DFT results

monoclinic Li2PbSnS2Se2 (space group C2) / GGA-PBEsol (remark: doubtful) / hole effective mass (harmonic mean over directions): 0.779 m_e
rhombohedral Cd2Mg4S5Se (space group R3m) / GGA-PBEsol / hole effective mass (harmonic mean over directions): 0.593 m_e / VRH shear modulus G: 17.21 GPa / E_Hill: 46.89 GPa / elastic constant C11: 82.79 GPa / elastic constant C12: 48.90 GPa
CuAlO2 (space group Pna21) / r²SCAN (remark: doubtful) / hole effective mass (harmonic mean over directions): 5.984 m_e; vs experimental value: CuAlO2 (delafossite 3R, R-3m): hole mass = 0.9 m_e (single crystal, in the basal plane, 300 K, ARPES)
orthorhombic In3NbO4 (space group Imm2) / GGA-PBEsol / hole effective mass (harmonic mean over directions): 0.676 m_e / VRH shear modulus G: 15.06 GPa / E_Hill: 37.86 GPa / Poisson's ratio from the Hill-averaged bulk and shear moduli: 0.257 / longitudinal sound velocity vl (polycrystalline): 2.863 km s⁻¹
monoclinic InAlTe2 (space group C2/m) / DFT-LDA / hole effective mass (harmonic mean over directions): 0.747 m_e
orthorhombic SrPbSb2O4Cl2 (space group Amm2) / optB86b-vdW (remark: doubtful) / hole effective mass (harmonic mean over directions): 3.071 m_e
Hf2ZrRu3Fe3Si3 (space group Imm2) / r2SCAN+rVV10 / hole effective mass (harmonic mean over directions): 0.263 m_e / ΔE_mix vs. F-43m ZrRuFeSi and F-43m HfRuFeSi: -0.020 meV per atom
tetragonal Rb2SeCl4I2 (space group I4/mmm) / GGA-PBEsol (remark: doubtful) / hole effective mass (harmonic mean over directions): 0.953 m_e
orthorhombic MgZnGeO4 (space group Imma) / WC (remark: doubtful) / hole effective mass (harmonic mean over directions): 1.353 m_e
tetragonal ZrTiPt2Si2 (space group P-4m2) / MS1 / hole effective mass (harmonic mean over directions): 0.593 m_e
rhombohedral ScAsS3 (space group R3c) / TASK / hole effective mass (harmonic mean over directions): 1.268 m_e
Sr4BiTe2Br (space group I4/mmm) / GAM / hole effective mass (harmonic mean over directions): 0.435 m_e / VRH shear modulus G: 16.03 GPa / E_Hill: 39.61 GPa / elastic constant C11: 59.01 GPa / elastic constant C12: 11.06 GPa
trigonal Cs2KAt3 (space group P-3m1) / r2SCAN+SOC / hole effective mass (harmonic mean over directions): 0.786 m_e
K3AuS2 (space group R-3c) / GGA-PBEsol (remark: doubtful) / hole effective mass (harmonic mean over directions): 3.072 m_e
rhombohedral Cs2MgC2O6 (space group R-3m) / AM05 (remark: doubtful) / hole effective mass (harmonic mean over directions): 1.905 m_e
tetragonal MgZn4Se5 (space group I-4) / mTASK / hole effective mass (harmonic mean over directions): 0.405 m_e
orthorhombic In2GaAl2Sb5 (space group Imm2) / DFT-LDA / hole effective mass (harmonic mean over directions): 0.071 m_e / VRH shear modulus G: 28.39 GPa / E_Hill: 72.07 GPa / Poisson's ratio from the Hill-averaged bulk and shear moduli: 0.269 / HV (empirical estimate): 4.287 GPa
triclinic Al2GaSbAs2 (space group P1) / TASK / hole effective mass (harmonic mean over directions): 0.282 m_e
Ba2MgF6 (space group I4/mmm) / mBJ (remark: doubtful) / hole effective mass (harmonic mean over directions): 3.640 m_e
monoclinic AgAu2TeSe3I (space group Cm) / r²SCAN (remark: doubtful) / hole effective mass (harmonic mean over directions): 0.875 m_e
hexagonal HgPbSSe (space group P63mc) / GGA-PBEsol / hole effective mass (harmonic mean over directions): 0.524 m_e
tetragonal Mg2HgO3 (space group P42/mmc) / HSE (remark: doubtful) / hole effective mass (harmonic mean over directions): 1.061 m_e
NaAlS2 (space group P-4m2) / GGA-PBEsol (remark: doubtful) / hole effective mass (harmonic mean over directions): 1.324 m_e
cubic Li2AuI (space group Fm-3m) / rSCAN / hole effective mass (harmonic mean over directions): 0.141 m_e